With r2SCAN+D3(BJ), we obtain for C$_{28}$H$_{20}$N$_2$O$_2$S$_2$ (#14) (external pressure of 0.5 GPa) a volume of 9.5 Å³/atom. Experimentally, C28H20N2O2S2 (P21/c) at ambient pressure has a volume of 10.08 Å³/atom (123 K, diffraction).
With DFT-PBEsol, we obtain for Y4HfRh5 (P4/mmm) (+1.5% uniaxial strain along [001], other dimensions held) a density of states within about 0.2 eV of the Fermi level of 0.485 states/eV per atom.
Calculations on Sn$_3$PbO$_8$ (#6) ((001) in-plane biaxial strain of +2%) with revTPSS yield a volume of 12.5 Å³/atom.
With PBEsol0, we obtain for AuInGa4Se8 (P-42m) a calculated band gap of 1.55 eV.